Q: What does DFT-LDA give for AlTi (space group No. 47) (P4/mmm-ordered) (remark: doubtful: it includes the strain energy of another functional's geometry)?
A: The energy per atom referenced to the Pmmm atomic arrangement is -226.6 meV atom⁻¹.

Q: What does PBE+U give for LiNi2P2O8 (space group P21/c)?
A: The volume is 10.8 A^3/atom.

Q: What does GGA-PBE give for NaAgO (space group I4/mmm)?
A: The volume is 17.9 A^3/atom.
In experiments on it, the volume is 17.43 Å³/atom (diffraction).

Task: estimate the r²SCAN+D3(BJ) result for ordered GaSe0.625S0.375 (space group No. 8).
Answer: shortest S–neighbor distance in the first coordination shell 2.336 Å and longest S bond length in the first coordination shell 2.352 Å

Task: estimate the PBE+D3(BJ) result for AlB3N3P (space group No. 25) (at a pressure of 3 GPa).
Answer: volume 10.7 A^3/atom

Task: estimate the GGA-PBEsol result for Al3Ga3In2N8 (space group No. 6) (-1% equibiaxial strain in (100)).
Answer: calculated electronic band gap 1.44 eV

Task: estimate the HSE03 result for a sheet of Pt2SSe3 (remark: doubtful).
Answer: conduction band minimum below the vacuum level 4.16 eV

Task: estimate the PW91 result for PdCo2HfSi4 (space group No. 6) (-2.25% equibiaxial strain in (010)).
Answer: DOS near EF (about ±0.2 eV) 0.482 states/eV per atom

Task: estimate the PET-OMAD-S+D3(BJ) (machine-learned potential) result for Mg6ZnO7 (space group R-3m) (-0.5% biaxial strain in the (11-20) plane).
Answer: ΔE vs. the undeformed cell 0.579 meV atom⁻¹ and mean in-plane stress σ∥ (positive = tensile) -2.014 GPa

Q: What does GFN1-xTB (tight binding) give for SnZr2WS8 (space group P3m1) (remark: doubtful: it relaxed to a cell whose proportions differ from the given one's by over 8%)?
A: The volume is 19.2 A^3/atom.

Q: What does GGA-PBE give for HfSi2C3 (space group No. 186) (remark: doubtful)?
A: The orientationally averaged electronic relative permittivity εr,∞ is 11.07 and the zero-frequency electronic refractive index (directional average) is 3.328.

Q: What does DFT-LDA give for MgPb2S2Se (space group Immm) (-3.6% biaxial strain in the (001) plane)?
A: The volume is 22.1 A^3/atom.

Task: estimate the GGA-PBEsol result for Al2Zr5C3 (space group No. 166) ([0001] axis strained uniaxially by -1.6%).
Answer: DOS near EF (about ±0.2 eV) 0.288 states/eV per atom, ΔE vs. the undeformed cell 3.066 meV atom⁻¹ and stress along the uniaxial loading direction (positive for tension) -3.710 GPa

Q: What does GGA-PBEsol give for NiSi2 (space group No. 225)?
A: The a is 5.389 Å, the crystallographic density Dx is 4.875 g cm⁻³ and the average distance from each atom to its closest neighbor is 2.333 Å.
In the lab, it shows a = 5.406 Å (cubic Fm-3m, diffraction) and a density of 4.83 g/cm³ (cubic, 298 K).

Task: estimate the DFT-LDA result for Sn2AsF (space group No. 31) (at a pressure of 1 GPa).
Answer: volume 22.8 A^3/atom

Task: estimate the PET-OMat-S (machine-learned potential) result for Bi2CoFeCa (space group No. 119).
Answer: lowest zone-centre optic mode frequency (negative when imaginary) 55.93 cm⁻¹

Task: estimate the LAK result for bct Sn (space group I4/mmm).
Answer: DOS near EF (about ±0.2 eV) 0.529 states/eV per atom and average Fermi velocity 15.33 10⁵ m/s

Task: estimate the GGA-PBEsol result for Cd2MgS2Se (space group No. 156).
Answer: C33 89.33 GPa, C44 14.08 GPa, Poisson's ratio from the Hill-averaged bulk and shear moduli 0.366, vL (polycrystal) 4.266 km/s, aggregate shear-wave velocity VS 1.962 km/s and Debye temperature from elastic constants 224.6 K

Task: estimate the GGA-PBEsol result for AlGaB2N4 (space group No. 8) (-1.2% equibiaxial strain in (001)).
Answer: hole effective mass (harmonic mean over directions) 0.700 m_e, ΔE vs. the undeformed cell 4.142 meV atom⁻¹ and mean in-plane stress σ∥ (positive = tensile) -6.570 GPa

Q: What does DFT-LDA give for NbPbSr2O6 (space group No. 123)?
A: The DOS near EF (about ±0.2 eV) is 0.085 states/eV per atom.

Task: estimate the GGA-PBE result for Cs3Cl2Br (space group P-6m2).
Answer: lowest zone-centre optic mode frequency (negative when imaginary) 28.48 cm⁻¹ and orientationally averaged electronic relative permittivity εr,∞ 2.433

Task: estimate the GGA-PBE result for Ta6O13 (space group C2/m).
Answer: a 12.29 Å, unit cell dimension b 4.063 Å, lattice constant c 10.63 Å, crystallographic density Dx 8.222 g cm⁻³, average distance from each atom to its closest neighbor 1.938 Å and cell angle beta (conventional cell) 100.0 °

Q: What does rev-vdW-DF2 give for AgPtTa3W3 (space group No. 47) (-2.25% equibiaxial strain in (001))?
A: The DOS near EF (about ±0.2 eV) is 0.836 states/eV per atom.

Task: estimate the PBEsol0 result for zinc-blende ZnSe (space group F-43m) (+0.5% biaxial strain in the (001) plane).
Answer: calculated smallest direct gap 2.472 eV
In the lab, unstrained ZnSe (zincblende, F-43m) shows a band gap of 2.82 eV (direct).